DFT results

Al3 Cu1 Ir1 Ni1 [P4mm], (110)-oriented surface, 4.2 Å film by r2SCAN => density of states within about 0.2 eV of the Fermi level 0.462 states/eV per atom
C3 Hf2 Ti1 [P$\bar{3}$m1], (10$\bar{1}$0)-oriented surface, 11.1 Å film by PBEsol => mean distance to the nearest neighbour 2.140 Å, distance between the film's outermost nuclei 9.848 Å, shortest distance between two atoms 2.025 Å
Ge1 S4 Sb2 [R3m] by rev-vdW-DF2 => lattice constant a 3.864 Å, lattice constant c 37.72 Å
PtTe [R-3m], (10-11) surface, 13.5 Å film by PBE => work function 4.63 eV
Mg1 N2 Ta1 [P4/mmm], (110)-oriented surface, 8.7 Å film by r2SCAN (remark: doubtful) => work function 2.56 eV
Bi4 S7 Sb2 Te2, 2D sheet by vdW-DF-C09 (remark: doubtful: it includes the strain energy of another functional's geometry) => energy of mixing from Bi4Sb2Te9 and Bi4Sb2S9 as such sheets 60.47 meV/atom
Al1 Mg1 O4 Sc1 [R3m], neutral V$_{O}$ defect (next to 1 Mg and 3 Sc), 28-atom cell by PBEsol => mean outward shift of the defect site's first shell of neighbours -0.012 Å, largest shift of a host atom 0.195 Å
C1 Mo1 Ti1 [P3m1] by PBE => density of states within about 0.2 eV of the Fermi level 0.627 states/eV per atom, mean Fermi velocity 2.003 10⁵ m/s, elastic constant C11 396.2 GPa, elastic constant C12 148.3 GPa, elastic constant C13 113.3 GPa, elastic constant C33 394.7 GPa
Ti3Al [P63/mmc] by SevenNet-l3i5 (machine-learned potential) => volume 16.7 Å³ per atom [lab value: volume 16.72 Å³/atom (300 K, diffraction)]
10H-PbI$_2$, 2D sheet, 1 layer by PBE0@PBE => theoretical smallest direct gap 4.343 eV [lab value: PbI2 (R-3m): band gap 2.8 eV (film, 2 layers, scanning tunnelling spectroscopy)]
ordered Mg$_{0.5}$Zn$_{0.5}$O [R3m], Mn$_{Zn}$ defect, 1 in 7 by PBE => lattice constant a 3.275 Å, lattice constant c 15.95 Å, mean distance from the doped site to its 4 nearest neighbours 2.049 Å, change in volume per atom 0.556 %
Mn1 S2 Zn1 [P3m1], (11$\bar{2}$0)-oriented surface, 5.8 Å film by SevenNet-l3i5 (machine-learned potential) (remark: not the ground state) => surface energy 0.38 J/m²
Cu6 Ga1 Sn1 [P$\bar{6}$m2] by PET-OMat-S (machine-learned potential) => formation energy -0.03 eV per atom
Ga1 In1 Li2 Se4 [Pm] by LDA (remark: doubtful: it includes the strain energy of another functional's geometry) => energy of mixing from LiInSe2 and LiGaSe2 in the R3m structure 0.553 meV/atom
rocksalt PbSe [Fm$\bar{3}$m] by GW (G₀W₀@PBEsol) => theoretical band gap 0.72 eV [lab value: band gap 0.27 eV (halite)]
ordered Hf$_{0.5}$Zr$_{0.5}$Ru [Fm$\bar{3}$m] by PBE => density 11.36 g/cm³, mean distance to the nearest neighbour 2.819 Å, lattice constant a 6.511 Å, mean distance from Zr to its 8 nearest neighbours 2.819 Å, mean distance from Hf to its 8 nearest neighbours 2.819 Å
ordered Ge$_{0.75}$Si$_{0.25}$ [P$\bar{4}$m2] by HSEsol => theoretical widest gap near the Fermi level 0.713 eV, theoretical gap between filled and empty levels 0.713 eV
Ag1 I1 O4 [I$\bar{4}$2m], (110)-oriented surface, 11.1 Å film by PBE => surface energy 0.06 J/m²
C1 Si3 [R3m] by MEAM (force field) (remark: doubtful: it relaxed to a cell whose proportions differ from the given one's by over 8%) => volume 15.3 Å³ per atom
As2 Cd1 Sn1 [R$\bar{3}$m], (11$\bar{2}$0)-oriented surface, 8.0 Å film by LDA (remark: doubtful: it includes the strain energy of another functional's geometry) => surface energy 0.67 J/m²
cubic AlP, (110)-oriented surface, 3.9 Å film by PBE => electron affinity 3.74 eV
Mo1 O2 S2 W1 [P$\bar{6}$m2], Al$_{Mo}$ defect, under -1% of biaxial strain in the (0001) plane (on the ordered crystal's own axes), 1 in 4 by PBE+D3(BJ) => lattice constant a 2.939 Å, lattice constant c 11.14 Å, mean distance from the doped site to its 6 nearest neighbours 2.037 Å, change in volume per atom -1.412 %
Al2 As2 Ga2 In1 P3 [Cm] by r2SCAN (remark: doubtful: it includes the strain energy of another functional's geometry) => formation energy -0.53 eV per atom
ordered AuZn$_{0.25}$Cd$_{0.75}$ [R$\bar{3}$m] by PBEsol => volume 17.7 Å³ per atom
C8 Ge3 Si4 Sn1 [R3m] by AM05 (remark: doubtful: it includes the strain energy of another functional's geometry) => energy of mixing from SnSiC2 and GeSiC2 in the R3m structure 16.97 meV/atom
Mo1 S5 Se1 W2 [Cm] by rev-vdW-DF2 (remark: doubtful: it includes the strain energy of another functional's geometry) => formation energy -0.95 eV per atom
AlGa2P3 [Cmc21], (100) surface, 17.5 Å film by PBE => electron affinity 3.83 eV
Cu2 S1 [I4$_1$/amd], Cl$_{S}$ defect, under +0.75% of biaxial strain in the (001) plane, 1 in 8 by PBEsol => lattice constant a 6.906 Å, lattice constant c 3.747 Å, mean distance from the doped site to its 4 nearest neighbours 2.342 Å, change in volume per atom 0.639 %
Mo1 Se1 Te3 V1 [P3m1], Br$_{Te}$ defect (site 1 of 3), 1 in 12 by MACE-MPA-0 (machine-learned potential) (remark: doubtful: it includes the strain energy of another functional's geometry) => substitution energy 0.19 eV
monoclinic GeP by rev-vdW-DF2 (remark: doubtful) => mean electron effective mass 0.36 electron masses
Ga1 In1 S3 [Cm] by PBE => lattice constant a 12.96 Å, lattice constant b 3.848 Å, lattice constant c 5.610 Å, density 3.695 g/cm³, mean distance to the nearest neighbour 2.328 Å, β of the conventional cell 115.6 °
As1 K1 Sn1 [P6$_3$mc], (10$\bar{1}$0)-oriented surface, 14.2 Å film by PBEsol (remark: doubtful: the cells may differ in a second way, such as a distortion that only some of them made, so their differences needn't come from the stated change) => surface energy 0.62 J/m²